Compound & Symmetry & System & Functional & Remark & Result & measured \\
\hline
CaLaN$_{2}$H & R3m & - & PBEsol & - & volume 13.9 A^3/atom & - \\
chalcopyrite silver aluminum selenide & I$\bar{4}$2d & - & r2SCAN+rVV10 & - & hole effective mass in the heaviest direction 1.37 m₀; energy separation to the next band at the valence band maximum 0.28 eV; minimum interband spacing to the next-higher band over near-edge electron states 0.94 eV; closest approach in energy of the top valence band to the next lower band around the VBM 0.20 eV; splitting between the spin-up and spin-down conduction band minima 0.00 eV; energy separation between the VBM and the opposite-spin valence band edge 0.00 eV & - \\
zirconium titanium molybdenum antimonide (Zr$_{3}$Ti$_{3}$MoSb$_{2}$) & P$\bar{6}$2m & - & r2SCAN & - & volume 20.1 A^3/atom & - \\
antimony thiophosphate (SbPS$_{4}$) & C2 & - & HSE06 & - & calculated E$_{g}$^dir 2.39 eV & - \\
Th(SO$_{4}$)$_{2}$ & P4/nnc & - & r2SCAN & - & magnetic moment per atom 0.00 μ_B/atom & - \\
SiBr2Cl4 & P1 & - & an independent-particle absorption spectrum (r2SCAN+rVV10, shifted to HSE06's gap) & - & birefringence Δn at 589 nm 2.226; n(589 nm) 2.62; calculated optical absorption edge minus bandgap 0.01 eV & - \\
Rb3H2(OH) & P2/m & - & the Bethe-Salpeter equation (on r2SCAN's bands) & - & S$_{1}$ exciton binding energy (BSE) 1.126 eV; E(first bright exciton) − E(S$_{1}$) 0.000 meV; energy spacing from the lowest singlet exciton (S$_{1}$) to the first nondark one 0.000 meV; total oscillator strength f$_{tot}$ of the first bright exciton 1.37 per nm³; first bright exciton's oscillator strength in its most strongly absorbed polarisation 4.1 per nm³; exciton singlet–triplet splitting 491.8 meV & - \\
chalcopyrite zinc germanium arsenide & I$\bar{4}$2d & - & r2SCAN & - & magnetic moment per atom 0.00 μ_B/atom & - \\
Tl2CdHfSe4 & C2/c & - & r2SCAN+rVV10 & - & larger of the average electron and hole effective masses 0.49 m₀ & - \\
yttrium gallium sulfide (Y$_{3}$GaS$_{6}$) & Cmc2$_{1}$ & - & r2SCAN & - & crystallographic density D$_{x}$ 3.83 g/cm³; decomposition energy (negative if stable) -8 meV/atom; cohesive energy per atom 5.31 eV/atom & - \\
NbSiSb & P4/nmm & element: Sb & r2SCAN, harmonic & - & r2SCAN wavenumber of the lowest Γ-point optical phonon (negative when imaginary) 109 1/cm; highest Γ-point phonon frequency without LO-TO splitting (r2SCAN) 379 1/cm; minimum r2SCAN phonon frequency at cell-doubling zone-boundary points (negative if imaginary) 71 1/cm; r²SCAN minimum phonon frequency (negative if imaginary, otherwise set to 0) 0 1/cm; highest r2SCAN phonon frequency 403 1/cm; phonon DOS centroid (r2SCAN) 221 1/cm & - \\
calcium scandium oxide (Ca$_{2}$ScO$_{3}$) & C2/m & - & r2SCAN & - & transparency bandwidth above the lowest plasmon energy 3.27 eV; energy width of the hyperbolic regime 0.00 eV; C* 83; CIE L* 67; CIELAB a* 20; colour coordinate b* 81 & - \\
SrMg2Sb2 & P-3m1 & - & a calculation of masses (PBEsol's bands fitted to HSE06's, without spin-orbit coupling) & - & n-type Fermi surface complexity factor N$_{v}$*K* from HSE06 6.4; electron density-of-states effective mass (HSE06) 1.06 m₀; HSE06 electron effective mass along the lightest direction 0.22 m₀; HSE06 conduction-band effective mass in the heavy-mass direction 1.28 m₀; min[E$_{CB2}$(k) − E$_{CB1}$(k)] for k near the CBM (HSE06) 1.17 eV; assured electron complexity factor (HSE06) 6.4 & - \\
Sr$_{3}$O$_{2}$(O$_{2}$) & C2/m & - & r2SCAN & - & optical dielectric constant calculated with r2SCAN 3.41 & - \\
ZnPd(CN)$_{4}$ & I$\bar{4}$m2 & - & HSE06 & - & calculated E$_{g}$^dir 4.52 eV & - \\
NbI$_{2}$Cl$_{3}$ & Pmmn & - & rev-vdW-DF2 & - & magnetic moment per atom 0.00 μ_B/atom & - \\
AlSi$_{3}$As & Cc & - & r2SCAN+rVV10 with independent particles and r2SCAN+rVV10's gap & - & IPA optical dielectric constant 12.72; polarization anisotropy of the absorption onset 0.27 eV & - \\
VH$_{2}$BO$_{5}$ & Cc & - & HSE06 & - & calculated E$_{g}$^dir 3.63 eV & - \\
tantalum pentoxide (Ta$_{2}$O$_{5}$) & Cmmm & - & HSE06 & - & calculated E$_{g}$^dir 4.27 eV & Ta2O5 (Amm2): band gap = 4.0 eV (powder, diffuse reflectance) \\
lithium barium strontium antimonide (Li$_{2}$BaSrSb$_{2}$) & P6$_{3}$/mmc & - & DD-r2SCANH with spin-orbit coupling & - & calculated E$_{gap}$ 1.33 eV & - \\
rhombohedral cesium germanium chloride & R3m & - & r2SCAN+rVV10 & - & energy gain from the polar distortion 19.7 meV/atom; ferroelectric switching barrier 19.7 meV/atom & - \\
K2MgBr4 & I4/mmm & - & r2SCAN+rVV10 & without LO-TO splitting & maximum zone-center phonon frequency (no LO-TO splitting) 246 1/cm & - \\
orthorhombic indium monosulfide & Pnnm & - & r2SCAN+rVV10 with independent particles and r2SCAN+rVV10's gap & - & IPA optical dielectric constant 8.79; polarization anisotropy of the absorption onset 0.36 eV & - \\
L21 Ni$_{2}$TiIn & - & - & r2SCAN & - & crystallographic density D$_{x}$ 8.33 g/cm³; decomposition energy (negative if stable) 22 meV/atom; cohesive energy per atom 4.47 eV/atom; N(E$_{F}$) 0.87 per eV per atom & - \\
barium lead phosphide (BaPb$_{2}$P$_{2}$) & P6$_{3}$/mmc & - & r2SCAN+rVV10 & - & crystallographic density D$_{x}$ 6.15 g/cm³; decomposition energy (negative if stable) 46 meV/atom; cohesive energy per atom 3.69 eV/atom & - \\
lithium manganese zirconium iodide (Li$_{2}$MnZr$_{2}$I$_{12}$) & P$\bar{3}$1m & - & r2SCAN+rVV10 & - & volume 35.7 A^3/atom & - \\
CdSbSe2I & C2/m & - & r2SCAN & without LO-TO splitting & maximum zone-center phonon frequency (no LO-TO splitting) 220 1/cm & - \\
strontium thorium telluride (SrThTe$_{4}$) & P2$_{1}$ & - & r2SCAN+rVV10 & - & volume 32.0 A^3/atom & - \\
Hg2BrF3 & P3m1 & - & r2SCAN+D4 & - & volume 18.4 A^3/atom & - \\
RbCd$_{2}$SbBr$_{2}$ & P$\bar{4}$m2 & - & r2SCAN+rVV10 & - & crystallographic density D$_{x}$ 4.62 g/cm³; decomposition energy (negative if stable) 101 meV/atom; cohesive energy per atom 2.41 eV/atom & - \\
silver scandium sulfide (AgScS$_{2}$) & Pbcn & - & r2SCAN+rVV10 & - & magnetic moment per atom 0.00 μ_B/atom & - \\
rhombohedral aluminum fluoride & - & - & HSE06 & - & calculated E$_{gap}$ 10.73 eV & band gap = 11.0 eV (approximate value) \\